Simulation summary

| Crystal | Space group | Case | Functional | Remark | Result | experiment |
|---|---|---|---|---|---|---|
| AlSiTe₃ | P3̄1m, trigonal | - | r2SCAN+D4 | - | net moment 0.0 μB per atom | - |
| cubic scandia | - | - | a fit to the RPA's screening (on r2SCAN's bands) | - | inverse range of the screening 1.44 Å⁻¹ | - |
| KGaTe2 | I-42d | - | r2SCANh | - | calculated least direct gap 2.33 eV; calculated band gap with spin-orbit coupling 2.20 eV; density 4.17 g/cm³; energy above competing phases 37 meV/atom | - |
| zirconium niobium carbide ZrNb₂C₂ | Immm, orthorhombic | - | r²SCAN | - | resistivity at 300 K of a square wire 8 nm wide in r2SCAN, with any correction for spin-orbit coupling 21.1 μΩ cm; Drude lifetime of the electrons at 300 K in r2SCAN, with any correction for spin-orbit coupling 16.5 fs; phonon-limited resistivity at 77 K by Ziman's formula in r2SCAN, with any correction for spin-orbit coupling 1.69 μΩ cm; plasma energy in r2SCAN, with any correction for spin-orbit coupling 4.10 eV; rise of the phonon-limited resistivity with temperature at 300 K in r2SCAN, with any correction for spin-orbit coupling 0.443 % per K; ratio of the highest to the lowest resistivity by direction in r2SCAN, with any correction for spin-orbit coupling 3.60 | - |
| magnesium molybdenum oxide Mg₃MoO₆ | R3̄, rhombohedral | (011̄2) face | r²SCAN | - | surface energy 1.1 J/m² | - |
| magnesium rhodium phosphide MgRh₂P | Pnma, orthorhombic | (011) face | r²SCAN | - | surface energy 1.3 J/m² | - |
| FeCr2O4 | I41/amd | - | r2SCAN+U | - | bulk modulus 193 GPa | FeCr2O4 (normal spinel, Fd-3m): bulk modulus = 184.8 GPa (literature compression study) |
| cadmium zinc selenide Cd₄ZnSe₅ | R3m, rhombohedral | - | r²SCAN | - | density 5.48 g/cm³; energy above competing phases 18 meV/atom; cohesive energy 2.60 eV/atom | - |
| Sr-Ir-In compound SrIrIn₂ | Cmcm, orthorhombic | (010) face | r2SCAN+rVV10 | - | surface energy 0.9 J/m² | - |
| CaZnAl3 | I4mm | - | r²SCAN | - | energy of formation -0.3 eV per atom | - |
| MgMn3Cr8O16 | P-4m2 | temperature: 300 | Boltzmann equation in PET-OMat, on a structure that the potential relaxed and DFT didn't | without scattering by spins | lattice thermal conductivity along b at 300 K by the Boltzmann equation in a learned potential 31.51 W/(m K); lattice thermal conductivity along c at 300 K by the Boltzmann equation in a learned potential 30.24 W/(m K) | - |
| MgRh₆GeAs₃ | P6̄m2, hexagonal | - | r²SCAN | - | resistivity at 300 K of a square wire 8 nm wide in r2SCAN, with any correction for spin-orbit coupling 86.6 μΩ cm; Drude lifetime of the electrons at 300 K in r2SCAN, with any correction for spin-orbit coupling 8.5 fs; phonon-limited resistivity at 77 K by Ziman's formula in r2SCAN, with any correction for spin-orbit coupling 10.67 μΩ cm; plasma energy in r2SCAN, with any correction for spin-orbit coupling 2.98 eV; rise of the phonon-limited resistivity with temperature at 300 K in r2SCAN, with any correction for spin-orbit coupling 0.359 % per K; ratio of the highest to the lowest resistivity by direction in r2SCAN, with any correction for spin-orbit coupling 1.03 | - |
| GeSiTe₃ | P1̄, triclinic | - | r²SCAN | - | energy of formation -0.1 eV per atom | - |
| CaCe2ThN4 | Cmmm | - | r²SCAN | - | energy of formation -1.6 eV per atom | - |
| Sc-Ni-Rh compound Sc₄NiRh | I422, tetragonal | (110) face | r²SCAN | - | surface energy 1.4 J/m² | - |
| ZnBeGe₂N₄ | Pc, monoclinic | temperature: 900, bands: hse06, carriers: electrons, doping: 19 | phonons at Γ and the response to a field (r2SCAN) | - | static permittivity, as AMSET was given it 9.7; polar phonon's effective energy 94 meV | - |